DFT results

Cr5 Ge1 O14 Y3 (#143)
functional: PBE+U
a-axis lattice constant: 7.905 Å
c lattice constant: 5.293 Å

Ta2Mo2S7Se (P3m1)
functional: PBE+D3(BJ)
a-axis lattice constant: 3.243 Å
c lattice constant: 24.19 Å
D_calc: 6.460 g/cm^3
mean nearest-neighbor separation: 2.444 Å
d_min(Se–first shell): 2.529 Å
maximum first-shell bond length around selenium: 2.529 Å

NaH2AlCO5 (#74), +1% [001] uniaxial strain
functional: DFT (PBEsol)
a-axis lattice constant: 5.589 Å
b: 6.698 Å
c lattice constant: 10.37 Å
D_calc: 2.463 g/cm^3
mean nearest-neighbor separation: 1.343 Å
d_min(Na–first shell): 2.379 Å
measured: NaH2AlCO5 (Imma): a = 5.585, b = 6.759, c = 10.425 Å (diffraction, on the paper's own axes); unstrained NaH2AlCO5 (Imma): density 2.4 g/cm³ (printed as relative density)

Al3 As2 P1 (#44)
functional: DFT (PBEsol)
a-axis lattice constant: 3.969 Å
b: 11.91 Å
c lattice constant: 5.613 Å
D_calc: 3.277 g/cm^3
mean nearest-neighbor separation: 2.403 Å

Ga3AlN4 (Cm)
functional: DFT (PBEsol)
a-axis lattice constant: 11.65 Å
b: 3.164 Å
c lattice constant: 5.476 Å
D_calc: 5.446 g/cm^3
mean nearest-neighbor separation: 1.919 Å
conventional-cell β: 118.0 degrees

CoNi2Cu4 (Imm2)
functional: DFT (PBE)
a-axis lattice constant: 2.504 Å
b: 3.636 Å
c lattice constant: 17.66 Å
D_calc: 8.893 g/cm^3
mean nearest-neighbor separation: 2.483 Å
d_min(Co–first shell): 2.472 Å

Ti2MoN3 (P-3m1)
functional: r2SCAN meta-GGA
a-axis lattice constant: 2.976 Å
c lattice constant: 7.583 Å
D_calc: 6.672 g/cm^3
mean nearest-neighbor separation: 2.120 Å

Al8 Fe4 Th1 (#139)
functional: DFT (PBEsol)
a-axis lattice constant: 8.712 Å
c lattice constant: 4.987 Å
D_calc: 5.890 g/cm^3
mean nearest-neighbor separation: 2.587 Å
d_min(Fe–first shell): 2.494 Å
maximum first-shell bond length around iron: 2.642 Å

Cd2 Ga1 In3 O8 (#166), under biaxial strain of -0.8% in the (0001) plane
functional: DFT (PBE)
a-axis lattice constant: 6.473 Å
c lattice constant: 15.75 Å
D_calc: 6.686 g/cm^3
mean nearest-neighbor separation: 2.118 Å
d_min(O–first shell): 2.064 Å
maximum first-shell bond length around oxygen: 2.217 Å

Pt1 Se8 Sn3 (#164), under biaxial strain of -1% in the (0001) plane
functional: rev-vdW-DF2
a-axis lattice constant: 3.809 Å
c lattice constant: 23.42 Å
D_calc: 6.676 g/cm^3
mean nearest-neighbor separation: 2.685 Å
d_min(Se–first shell): 2.542 Å
maximum first-shell bond length around selenium: 2.738 Å

Br1 Ge1 I2 Rb1 (#8), +1.2% [001] uniaxial strain
functional: DFT (PBEsol)
a-axis lattice constant: 8.464 Å
b: 8.262 Å
c lattice constant: 5.610 Å
D_calc: 4.173 g/cm^3
mean nearest-neighbor separation: 2.874 Å
maximum first-shell bond length around rubidium: 4.164 Å

Ta2Nb2CuAgAl10 (I4/mmm), +1% biaxial strain in the (001) plane
functional: DFT (PBE)
a-axis lattice constant: 5.537 Å
c lattice constant: 17.16 Å
D_calc: 6.242 g/cm^3
mean nearest-neighbor separation: 2.754 Å
d_min(Nb–first shell): 2.769 Å
maximum first-shell bond length around niobium: 2.962 Å

FeB2 (iron diboride) (#191), +1.2% [0001] uniaxial strain
functional: DFT (PBEsol)
a-axis lattice constant: 3.023 Å
c lattice constant: 2.688 Å
D_calc: 6.044 g/cm^3
mean nearest-neighbor separation: 1.898 Å
d_min(B–first shell): 1.746 Å
maximum first-shell bond length around boron: 1.746 Å
measured: unstrained FeB2 (P6/mmm): a = 3.045, c = 3.035 Å (diffraction)

RuPdNi2Ge4 (Pm)
functional: DFT (PBEsol)
a-axis lattice constant: 5.678 Å
b: 3.221 Å
c lattice constant: 6.210 Å
D_calc: 8.997 g/cm^3
mean nearest-neighbor separation: 2.399 Å
conventional-cell β: 90.20 degrees

B2 Fe1 Ni1 (#119)
functional: DFT (PBE)
a-axis lattice constant: 2.954 Å
c lattice constant: 14.71 Å
D_calc: 7.045 g/cm^3
mean nearest-neighbor separation: 1.956 Å
d_min(Ni–first shell): 2.109 Å
maximum first-shell bond length around nickel: 2.200 Å

Ir2Al9 (P21/c), -1.2% uniaxial strain along [001]
functional: DFT (PBE)
a-axis lattice constant: 6.408 Å
b: 6.488 Å
c lattice constant: 8.659 Å
D_calc: 5.809 g/cm^3
mean nearest-neighbor separation: 2.534 Å
d_min(Ir–first shell): 2.464 Å
measured: Ir2Al9 (P21/c): a = 6.378 Å (X-ray diffraction, on the paper's own axes)

VB2 (vanadium diboride) (#194), under an applied pressure of 8 GPa
functional: DFT (PBEsol)
a-axis lattice constant: 2.897 Å
c lattice constant: 13.22 Å
D_calc: 5.018 g/cm^3
mean nearest-neighbor separation: 1.856 Å
average V-site bond length (10 nearest neighbors): 2.232 Å
measured: VB2 (hexagonal, P6/mmm) at ambient pressure: density 5.1 g/cm³ (X-ray)

BiSbO4 (P-4m2)
functional: DFT (PBE)
a-axis lattice constant: 3.690 Å
c lattice constant: 5.861 Å
D_calc: 8.215 g/cm^3
mean nearest-neighbor separation: 2.182 Å

C7 Nb1 Ta6 (#71), under biaxial strain of +1% in the (001) plane
functional: r2SCAN meta-GGA
a-axis lattice constant: 3.185 Å
b: 4.514 Å
c lattice constant: 21.98 Å
D_calc: 13.27 g/cm^3
mean nearest-neighbor separation: 2.232 Å
d_min(C–first shell): 2.223 Å

Ba1 Bi1 Mn1 P1 (#139), -1.5% [001] uniaxial strain
functional: DFT (PBE)
remark: not the ground state
a-axis lattice constant: 4.406 Å
c lattice constant: 22.75 Å
D_calc: 6.502 g/cm^3
mean nearest-neighbor separation: 2.884 Å
d_min(P–first shell): 2.452 Å
maximum first-shell bond length around phosphorus: 2.452 Å

gamma''-iron mononitride, under an applied pressure of 12 GPa
functional: DFT (PBE)
remark: doubtful
a-axis lattice constant: 4.193 Å
D_calc: 6.293 g/cm^3
mean nearest-neighbor separation: 1.816 Å
d_min(Fe–first shell): 1.816 Å
maximum first-shell bond length around iron: 1.816 Å
ΔV/V0: -3.966 %
measured: FeN (γ″, zincblende, F-43m) at ambient pressure: a = 4.33 Å

Ba2 O6 Sn1 Ti1 (#99), under biaxial strain of -1% in the (001) plane
functional: DFT (PBE)
a-axis lattice constant: 5.715 Å
c lattice constant: 4.238 Å
D_calc: 6.445 g/cm^3
mean nearest-neighbor separation: 2.144 Å
d_min(Ti–first shell): 1.814 Å
maximum first-shell bond length around titanium: 1.980 Å

Ge1 Pt4 Si3 (#36)
functional: DFT (PBEsol)
a-axis lattice constant: 7.265 Å
b: 11.97 Å
c lattice constant: 5.620 Å
D_calc: 12.73 g/cm^3
mean nearest-neighbor separation: 2.436 Å

Hf3CN2 (P-3m1)
functional: DFT (PBE)
a-axis lattice constant: 3.248 Å
c lattice constant: 7.935 Å
D_calc: 13.19 g/cm^3
mean nearest-neighbor separation: 2.276 Å
d_min(N–first shell): 2.270 Å
maximum first-shell bond length around nitrogen: 2.333 Å

Mo1 O9 W2 (#65), under biaxial strain of +3% in the (001) plane
functional: DFT (PBEsol)
a-axis lattice constant: 7.625 Å
b: 13.17 Å
c lattice constant: 3.789 Å
D_calc: 5.303 g/cm^3
mean nearest-neighbor separation: 1.920 Å
d_min(W–first shell): 1.894 Å

N6 Ti1 Zr5 (#47), under biaxial strain of -2% in the (001) plane
functional: r2SCAN meta-GGA
a-axis lattice constant: 3.141 Å
b: 4.452 Å
c lattice constant: 9.765 Å
D_calc: 7.150 g/cm^3
mean nearest-neighbor separation: 2.219 Å
d_min(Zr–first shell): 2.226 Å

Co2 Ge1 Ni6 Si3 (#156), under an applied pressure of 15 GPa
functional: DFT (PBEsol)
a-axis lattice constant: 3.819 Å
c lattice constant: 9.626 Å
D_calc: 8.561 g/cm^3
mean nearest-neighbor separation: 2.267 Å
d_min(Si–first shell): 2.208 Å
maximum first-shell bond length around silicon: 2.544 Å

Al2NP (P3m1)
functional: DFT (PBE)
a-axis lattice constant: 3.487 Å
c lattice constant: 5.791 Å
D_calc: 2.694 g/cm^3
mean nearest-neighbor separation: 2.037 Å
d_min(Al–first shell): 1.909 Å
maximum first-shell bond length around aluminum: 2.072 Å

Ni1 O6 Zn5 (#156), under biaxial strain of -1% in the (0001) plane
functional: DFT (PBEsol)
a-axis lattice constant: 3.193 Å
c lattice constant: 15.79 Å
D_calc: 5.737 g/cm^3
mean nearest-neighbor separation: 1.957 Å
d_min(Zn–first shell): 1.959 Å
maximum first-shell bond length around zinc: 1.981 Å

Na3PaF8 (sodium octafluoroprotactinate(V)) (#139), +1.2% [001] uniaxial strain
functional: r2SCAN meta-GGA
a-axis lattice constant: 5.411 Å
c lattice constant: 10.95 Å
D_calc: 4.684 g/cm^3
mean nearest-neighbor separation: 2.258 Å
d_min(Pa–first shell): 2.209 Å
maximum first-shell bond length around protactinium: 2.209 Å
measured: unstrained Na3PaF8 (tetragonal, I4/mmm): a = 5.487, c = 10.89 Å

CuS2 (copper disulfide) (#205), Pa-3 starting geometry
functional: PBE+D3(BJ)
a-axis lattice constant: 5.729 Å
D_calc: 4.510 g/cm^3
mean nearest-neighbor separation: 2.158 Å
smallest separation between any copper atom and another atom: 2.425 Å
measured: a = 5.79 Å (pyrite), density 4.24 g/cm³ (pyrite type)

Ga5 In3 Se5 Te3 (#156)
functional: PBE+D3(BJ)
a-axis lattice constant: 3.979 Å
c lattice constant: 32.92 Å
D_calc: 5.410 g/cm^3
mean nearest-neighbor separation: 2.590 Å
d_min(Se–first shell): 2.538 Å
maximum first-shell bond length around selenium: 2.652 Å